Calculated properties

Formula, Space group, Case, Theory, Result, measured
MnVO(PO4), C2/c, -, r2SCAN+U, volume 11.1 Å³/atom, -
Sn2SbS2I3, Cmc21, -, r2SCAN+rVV10, density 5.17 g/cm³; energy above competing phases 55 meV/atom; cohesive energy 2.95 eV/atom, "Sn2SbS2I3 (orthorhombic, Cmcm): density = 5.44 g/cm³ (X-ray density)"
chalcopyrite BeSiAs2, -, -, r²SCAN, formation energy -0.30 eV/atom, -
Fr2 Np1 O6 U1, Fm-3m, -, r2SCAN+U, net magnetic moment 0.10 μB/atom, -
Br3 Cs1 Li2, Immm, -, r2SCAN+rVV10, net magnetic moment 0.00 μB/atom, -
B1 Nb1 S1, P-3m1, -, r²SCAN, formation energy -1.04 eV/atom, -
Pb1 Zr3, Pm-3n, -, PBE, formation energy -0.17 eV/atom, -
Cl15 Fe2 Se2, P-1, -, r2SCAN+rVV10, formation energy -0.70 eV/atom, -
Au1 Rb1 S2, P4/mbm, -, r2SCAN+rVV10, volume 25.9 Å³/atom, -
thortveitite-type Mg2As2O7, -, -, r2SCAN+rVV10, net magnetic moment 0.00 μB/atom, -
Mg2 Po1 Te1, I-42d, -, an optimally tuned hybrid with spin-orbit coupling, computed band gap 2.73 eV, -
Cr2 F6 Zn1, P2_1/c, transition: Néel, "r2SCAN fit to orders, Monte Carlo", Néel temperature by the fit to orders 20 K, -
Cl1 Te2, Fmmm, -, r2SCAN+D4, volume 31.2 Å³/atom, -
Ge1 Sc1 Ti6, P-6m2, -, r²SCAN, largest atomic moment 0.12 μB; magnetisation 0.01 T; size of the spin polarisation at Fermi level 1 %, -
Cd2 Te3 Tl2, Cmc2_1, -, r²SCAN, volume 37.0 Å³/atom, -
Mg1 Pt4 Zn3, P4/mmm, -, r²SCAN, shear modulus 71 GPa; Young's modulus 188 GPa, -
LaTe, P63/mmc, -, r2SCAN+rVV10, volume 34.6 Å³/atom, LaTe (Fm-3m): volume = 32.91 Å³/atom (diffraction)
Ba2 F2 Te3 Zn2, I-4m2, -, r²SCAN, net magnetic moment 0.00 μB/atom, -
PaPtSn, P-62m, -, r²SCAN, volume 22.4 Å³/atom, -
F6 Fe2 He1, Fm-3m, -, r2SCAN+U fit to orders, magnon bandwidth by the fit to orders 67 meV; Curie-Weiss temperature by the fit to orders -712 K; magnon speed by the fit to orders 22.4 km/s, -
Dy1 Ga2 Pd1, Cmcm, -, PBE, density 9.07 g/cm³; energy above competing phases -37 meV/atom; states at Fermi level 0.43 per eV per atom, -
As1 Mn2 Po1 Rb1, P4/nmm, -, r²SCAN, spin polarisation of a current along its best direction 0.0 %; largest altermagnetic splitting 0.00 eV; mean altermagnetic splitting 0.000 eV, -
O8 Pb1 Rb2 Se2, R-3m, -, r²SCAN, net magnetic moment 0.00 μB/atom, -
Sm3 Zn11, Immm, -, PBE, volume 18.5 Å³/atom, -
Ba1 N2 Ni6, Fd-3m, -, "the learned potential PET-OMATPES, at its own relaxed structure and not DFT's", "volume in a learned potential, at its own relaxed structure 13.65 Å³ per atom; formation energy in a learned potential, at its own relaxed structures -0.105 eV per atom; energy above rivals in a learned potential, at its own relaxed structures 124 meV per atom", -
Ba1 S4 Sn2, Ama2, -, r²SCAN, density 4.09 g/cm³; energy above competing phases 23 meV/atom; cohesive energy 3.98 eV/atom, -
F7 Ni1 Rh1, P-1, -, r2SCAN+U, formation energy -1.79 eV/atom, -
C14 TiMn2, -, spin-paired calculation, r²SCAN, density 7.06 g/cm³; cohesive energy 3.70 eV/atom; states at Fermi level 1.20 per eV per atom, -
Co1 O3 Si1, P2_1, -, r2SCAN+U, formation energy -2.37 eV/atom, -
C2 Nb1 V1, R-3m, spin-paired calculation, r²SCAN, volume 10.1 Å³/atom, -
Al1 Tc1, P4/mmm, -, r²SCAN, volume 14.2 Å³/atom, -
Cu2 Li1 O2, Pnma, -, r²SCAN, largest atomic moment 0.62 μB; magnetisation 0.00 T, "ordered moment = 0.85 μB (for Cu, give or take 0.15, the largest in an elliptical helix, the least 0.45 μB, at 12 K, by NMR and neutron diffraction, on a single crystal)"